First-principles data

## Ga2NAs (R3m), +1.6% biaxial strain in the (0001) plane, other dimensions held
DFT (r2SCAN) results
mean density of states in a window of roughly ±0.2 eV centred on E_F: 0.111 states/eV per atom
ΔE vs. the undeformed cell: 5.905 meV per atom
average in-plane stress (σ_xx + σ_yy)/2 (tensile > 0): 3.423 GPa

## TaS2, 2D sheet
DFT (LDA) results
mean density of states in a window of roughly ±0.2 eV centred on E_F: 0.508 states/eV per atom

## FeCo5Au2N2 (I4/mmm)
DFT (r2SCAN) results
mean density of states in a window of roughly ±0.2 eV centred on E_F: 0.653 states/eV per atom
spin polarization ratio near the Fermi energy: -69.72 %
maximum local spin moment: 2.679 μB

## FeCo (Pnma), lattice fixed to that of TiCo
hybrid DFT (HSE06) results
mean density of states in a window of roughly ±0.2 eV centred on E_F: 0.281 states/eV per atom
spin polarization ratio near the Fermi energy: -18.72 %
maximum local spin moment: 3.271 μB
experimental value: unstrained FeCo (CuZn type, Pm-3m): ordered moment = 3 μB (for Fe, ordered state)

## L12 TiPd3 (Pm-3m), +2.4% (111) biaxial strain
DFT (LDA) results
remark: doubtful: the average over energy may be far from the value at the Fermi level itself, and can even change the other way
mean density of states in a window of roughly ±0.2 eV centred on E_F: 0.592 states/eV per atom
mean magnitude of the group velocity on the Fermi surface: 2.078 10⁵ m/s

## CoAl6Ge2 (P-6), -4.5% uniaxial strain along [11-20]
DFT (r2SCAN) results
mean density of states in a window of roughly ±0.2 eV centred on E_F: 0.351 states/eV per atom
ΔE vs. the undeformed cell: 7.330 meV per atom
uniaxial normal stress (compression negative): -1.814 GPa

## A15 V3Pd, shear strain of +1.12% between the [001] and [110] directions
BEEF-vdW results
mean density of states in a window of roughly ±0.2 eV centred on E_F: 1.646 states/eV per atom

## Ti3MoRu3Co (P4mm), +3% biaxial strain in (100), no Poisson relaxation
DFT (r2SCAN) results
mean density of states in a window of roughly ±0.2 eV centred on E_F: 0.437 states/eV per atom
spin polarization ratio near the Fermi energy: 5.65 %
maximum local spin moment: 1.763 μB

## InLaPd2 (R-3m)
hybrid DFT (HSE06) results
mean density of states in a window of roughly ±0.2 eV centred on E_F: 0.426 states/eV per atom
mean magnitude of the group velocity on the Fermi surface: 7.192 10⁵ m/s

## TaRu4Au (F-43m)
DFT (r2SCAN) results
mean density of states in a window of roughly ±0.2 eV centred on E_F: 1.338 states/eV per atom
Hill shear modulus: 70.26 GPa
polycrystalline Young's modulus (Hill): 193.7 GPa
single-crystal elastic constant C11: 346.6 GPa
single-crystal elastic constant C12: 226.4 GPa
single-crystal elastic constant C44: 77.97 GPa

## Ni2AuSn4 (R-3m), +3.6% (11-20) biaxial strain
DFT (r2SCAN) results
mean density of states in a window of roughly ±0.2 eV centred on E_F: 0.395 states/eV per atom
ΔE vs. the undeformed cell: 23.93 meV per atom
average in-plane stress (σ_xx + σ_yy)/2 (tensile > 0): 4.907 GPa

## Ba2Pd4Zn3Ga (P-4m2)
SCAN results
mean density of states in a window of roughly ±0.2 eV centred on E_F: 0.446 states/eV per atom

## Mg3Pt2In2 (R-3m)
DFT-PBEsol results
mean density of states in a window of roughly ±0.2 eV centred on E_F: 0.289 states/eV per atom
Hill shear modulus: 27.17 GPa
polycrystalline Young's modulus (Hill): 74.46 GPa
single-crystal elastic constant C11: 163.6 GPa
single-crystal elastic constant C12: 127.7 GPa
single-crystal elastic constant C13: 38.62 GPa

## Pd3Si (Pm-3m), on the lattice of Ni3Si
hybrid DFT (HSE06) results
mean density of states in a window of roughly ±0.2 eV centred on E_F: 0.154 states/eV per atom
mean magnitude of the group velocity on the Fermi surface: 3.575 10⁵ m/s
Hill shear modulus: 226.0 GPa
polycrystalline Young's modulus (Hill): 617.4 GPa
single-crystal elastic constant C11: 948.0 GPa
single-crystal elastic constant C12: 678.8 GPa

## CaGe2P2 (R-3m), +0.8% (0001) biaxial strain
DFT-PBEsol results
mean density of states in a window of roughly ±0.2 eV centred on E_F: 0.083 states/eV per atom
ΔE vs. the undeformed cell: 1.102 meV per atom
average in-plane stress (σ_xx + σ_yy)/2 (tensile > 0): 1.195 GPa

## Fe2RuMn3Ni2 (R3m)
DFT (r2SCAN) results
remark: doubtful
mean density of states in a window of roughly ±0.2 eV centred on E_F: 0.762 states/eV per atom
spin polarization ratio near the Fermi energy: -32.92 %
maximum local spin moment: 3.756 μB

## Co4NiPt4Cu (Cm)
DFT-PBEsol results
mean density of states in a window of roughly ±0.2 eV centred on E_F: 1.016 states/eV per atom
spin polarization ratio near the Fermi energy: -58.17 %
maximum local spin moment: 1.915 μB

## Hf4NbC5 (I4/m)
hybrid DFT (HSE06) results
mean density of states in a window of roughly ±0.2 eV centred on E_F: 0.148 states/eV per atom

## Ir3Si2 (P-3m1), +2% (0001) biaxial strain
r2SCAN+rVV10 results
mean density of states in a window of roughly ±0.2 eV centred on E_F: 0.195 states/eV per atom

## Rh7Zn (Fm-3m)
r2SCAN+D3(BJ)-ATM+SOC results
mean density of states in a window of roughly ±0.2 eV centred on E_F: 0.945 states/eV per atom

## Heusler TaCo2Al, +0.5% (001) biaxial strain
DFT (r2SCAN) results
mean density of states in a window of roughly ±0.2 eV centred on E_F: 0.203 states/eV per atom
mean magnitude of the group velocity on the Fermi surface: 4.841 10⁵ m/s
spin polarization ratio near the Fermi energy: 100 %
maximum local spin moment: 1.169 μB
ΔE vs. the undeformed cell: 0.684 meV per atom
average in-plane stress (σ_xx + σ_yy)/2 (tensile > 0): 1.746 GPa
experimental value: unstrained TaCo2Al (Fm-3m): ordered moment = 0.75 μB (for Co)

## MnCo4Ga3 (Pmmm), +1.6% (100) biaxial strain
N12 results
mean density of states in a window of roughly ±0.2 eV centred on E_F: 0.538 states/eV per atom
spin polarization ratio near the Fermi energy: 39.99 %
maximum local spin moment: 2.921 μB

## Pd3CoPtNi5 (Pm)
DFT (r2SCAN) results
mean density of states in a window of roughly ±0.2 eV centred on E_F: 0.925 states/eV per atom
spin polarization ratio near the Fermi energy: -68.35 %
maximum local spin moment: 2.028 μB

## Ca2LaPt2PdGe3 (Amm2)
DFT (LDA) results
mean density of states in a window of roughly ±0.2 eV centred on E_F: 0.519 states/eV per atom

## SrNiO2 (P4/mmm)
DFT (LDA) results
mean density of states in a window of roughly ±0.2 eV centred on E_F: 0.803 states/eV per atom
mean magnitude of the group velocity on the Fermi surface: 2.200 10⁵ m/s
spin polarization ratio near the Fermi energy: -49.22 %
maximum local spin moment: 0.359 μB

## Mo4IrRhNi2 (P4/mmm)
hybrid DFT (HSE06) results
mean density of states in a window of roughly ±0.2 eV centred on E_F: 0.493 states/eV per atom
Hill shear modulus: 129.9 GPa
polycrystalline Young's modulus (Hill): 339.9 GPa
single-crystal elastic constant C11: 388.4 GPa
single-crystal elastic constant C12: 286.1 GPa
single-crystal elastic constant C13: 214.2 GPa

## CoIr5Si3 (I-4m2)
PBEsol+SOC results
mean density of states in a window of roughly ±0.2 eV centred on E_F: 0.936 states/eV per atom
highest atom-resolved orbital moment m_L in absolute value: 0.025 μB

## CoIn3Ni4 (P4/mmm)
SCAN+rVV10 results
mean density of states in a window of roughly ±0.2 eV centred on E_F: 0.609 states/eV per atom
spin polarization ratio near the Fermi energy: -33.25 %
maximum local spin moment: 2.020 μB

## TiTaO4 (I-4m2), +0.8% (001) biaxial strain
LAK results
mean density of states in a window of roughly ±0.2 eV centred on E_F: 0.280 states/eV per atom
spin polarization ratio near the Fermi energy: 76.10 %
maximum local spin moment: 0.707 μB

## Cd3SnS2Se2 (Pmm2)
DFT (r2SCAN) results
mean density of states in a window of roughly ±0.2 eV centred on E_F: 0.110 states/eV per atom

## Ti3VRu2Si4 (Amm2), +3% axial strain along [010] at fixed cross-section
DFT-PBEsol results
mean density of states in a window of roughly ±0.2 eV centred on E_F: 0.811 states/eV per atom
maximum local spin moment: 0.000 μB
ΔE vs. the undeformed cell: 13.86 meV per atom
uniaxial normal stress (compression negative): 10.20 GPa

## WAu3 (Pmmn), +1.5% axial strain along [010] at fixed cross-section
BLYP results
mean density of states in a window of roughly ±0.2 eV centred on E_F: 1.254 states/eV per atom
ΔE vs. the undeformed cell: 2.675 meV per atom
uniaxial normal stress (compression negative): 2.956 GPa